Ba3MnO9Sn2 (space group P-3m1), neutral Mn-on-Sn antisite defect (Mn(Sn)), cell size N_atoms = 30 by HSE06 hybrid DFT → theoretical widest band gap in the vicinity of the Fermi level 0.738 eV, theoretical E_LUMO − E_HOMO 0.738 eV, total magnetization of the cell 9 μB, maximum local spin moment 3.099 μB
S3Se3Sn2Zr (space group P3m1), As on the S site (As(S)) (site 3 of 3), substitution level 1/12 by HSE06+D3(BJ) (remark: doubtful: the run may have ended in a false, metastable or unconverged electronic or spin state) → theoretical widest band gap in the vicinity of the Fermi level 0.745 eV, theoretical E_LUMO − E_HOMO 0.000 eV
argutite (germanium dioxide) by r2SCAN meta-GGA → theoretical widest band gap in the vicinity of the Fermi level 2.403 eV, theoretical E_LUMO − E_HOMO 2.403 eV; vs measured: band gap = 4.68 eV (rutile, 10 K, optical absorption)
GeN4Y2Zn (space group Pm), As on the N site (As(N)) (next to 2 Ge), substitution level 1/16 by r2SCAN+D3(BJ)-ATM → theoretical widest band gap in the vicinity of the Fermi level 1.274 eV, theoretical E_LUMO − E_HOMO 1.274 eV
AsGa2In3P4 (space group I-4m2) by r2SCAN meta-GGA → theoretical widest band gap in the vicinity of the Fermi level 1.014 eV, theoretical E_LUMO − E_HOMO 1.014 eV
O9Te4 (space group R-3) by PBE0 → theoretical widest band gap in the vicinity of the Fermi level 4.278 eV, theoretical E_LUMO − E_HOMO 4.278 eV
Ba3SnS4 (space group Pmm2), neutral S-on-Sn antisite, 32-atom cell by HSE06 hybrid DFT → theoretical widest band gap in the vicinity of the Fermi level 2.279 eV, theoretical E_LUMO − E_HOMO 2.279 eV
Nb2O8ScY (space group C2), Cl on the O site (Cl(O)) (site 4 of 4), substitution level 1/16 by HSE06 hybrid DFT → theoretical widest band gap in the vicinity of the Fermi level 2.857 eV, theoretical E_LUMO − E_HOMO 1.738 eV, total magnetization of the cell 1 μB, maximum local spin moment 0.729 μB
CuGa2LiSe4 (space group I-42m) by DD-RSH-CAM → theoretical widest band gap in the vicinity of the Fermi level 2.075 eV, theoretical E_LUMO − E_HOMO 2.075 eV
CdS4Te2Zn5 (space group P3m1), neutral S vacancy defect (Vac(S)) (site 2 of 4), cell size N_atoms = 36 by HSE06 hybrid DFT → theoretical widest band gap in the vicinity of the Fermi level 0.963 eV, theoretical E_LUMO − E_HOMO 0.963 eV
Al7As4Sb3 (space group Imm2), neutral Al vacancy defect (Vac(Al)) (site 1 of 4), cell size N_atoms = 28 by PBEsol+D3(BJ) → theoretical widest band gap in the vicinity of the Fermi level 0.399 eV, theoretical E_LUMO − E_HOMO 0.000 eV; vs measured: Al7As4Sb3 (alloy, F-43m): band gap = 1.64 eV (film, photocurrent spectrum)
NbSeO5 (space group P1), neutral O vacancy (site 10 of 10), 28-atom cell by HSE06 hybrid DFT → theoretical widest band gap in the vicinity of the Fermi level 4.055 eV, theoretical E_LUMO − E_HOMO 4.055 eV